Simulation summary

Calculations on Pd2Cu2Zn3Sn [R-3m] (compare: mixture) with DFT (LDA) yield a V_LDA of 13.74 Å^3/atom and an E_form calculated within the LDA of -0.276 eV per atom. Calculations on calcium metaborate-I (compare: structure) with DFT (LDA) yield a V_LDA of 10.43 Å^3/atom and an E_form calculated within the LDA of -3.010 eV per atom. Experiment gives CaB2O4 (Pbcn) a volume of 10.98 Å³/atom (diffraction) and a formation enthalpy of -2031 kJ/mol (orthorhombic). With DFT (LDA), we obtain for ThNi2Si2 [I4/mmm] (compare: structure) a V_LDA of 15.15 Å^3/atom and an E_form calculated within the LDA of -0.908 eV per atom. In the lab, it shows a volume of 15.87 Å³/atom (diffraction). With DFT (LDA), we obtain for Li4MoO5 [P-1, #2] (compare: structure) a V_LDA of 8.30 Å^3/atom and an E_form calculated within the LDA of -2.415 eV per atom. In the lab, Li4MoO5 (P-1) shows a volume of 8.91 Å³/atom (diffraction). Calculations on Ti3O4 [I4/mmm, #139] (compare: mixture) with DFT (LDA) yield a V_LDA of 9.46 Å^3/atom and an E_form calculated within the LDA of -3.210 eV per atom. With DFT (LDA), we obtain for CaNiN (calcium nickel nitride) [P4/mmm, #123] (compare: structure) a V_LDA of 13.98 Å^3/atom and an E_form calculated within the LDA of -0.877 eV per atom. In experiments on CaNiN (P42/mmc), the volume is 14.98 Å³/atom (diffraction). With DFT (LDA), we obtain for perovskite HoTiO3 (compare: elements) (remark: 4f levels left out) a V_LDA of 10.81 Å^3/atom and an E_form calculated within the LDA of -3.618 eV per atom. Calculations on ordered Rb1.25Na1.75LuF6 [P2, #3] (compare: mixture) with DFT (LDA) yield a V_LDA of 14.81 Å^3/atom and an E_form calculated within the LDA of -3.459 eV per atom. With DFT (LDA), we obtain for Ag2PbBr4 [I4/mmm, #139] (compare: mixture) a V_LDA of 26.28 Å^3/atom and an E_form calculated within the LDA of -0.457 eV per atom. Calculations on CaAg5P [P4/nmm, #129] (compare: mixture) with DFT (LDA) yield a V_LDA of 17.32 Å^3/atom and an E_form calculated within the LDA of -0.318 eV per atom. Calculations on PaSi3 [Pm-3m, #221] (compare: mixture) with DFT (LDA) yield a V_LDA of 16.67 Å^3/atom and an E_form calculated within the LDA of -0.479 eV per atom. Calculations on Na3PO4 (trisodium phosphate) [Pmn21, #31] (compare: structure) with DFT (LDA) yield a V_LDA of 12.94 Å^3/atom and an E_form calculated within the LDA of -2.427 eV per atom. In experiments on Na3PO4 (P-421c), the formation enthalpy is -457 kcal/mol, or -2.477 eV/atom (291 K). With DFT (LDA), we obtain for PbSnTe4 [P3m1] (compare: mixture) a V_LDA of 30.47 Å^3/atom and an E_form calculated within the LDA of -0.108 eV per atom. Calculations on IrTe [P63/mmc] (compare: mixture) with DFT (LDA) yield a V_LDA of 19.61 Å^3/atom and an E_form calculated within the LDA of 0.086 eV per atom. Experimentally, it has a volume of 18.09 Å³/atom (diffraction). Calculations on MgGa3Ge [P4/nmm] (compare: mixture) with DFT (LDA) yield a V_LDA of 18.11 Å^3/atom and an E_form calculated within the LDA of -0.014 eV per atom. Calculations on Sn2AsS [R-3m, #166] (compare: mixture) with DFT (LDA) yield a V_LDA of 22.72 Å^3/atom and an E_form calculated within the LDA of -0.232 eV per atom.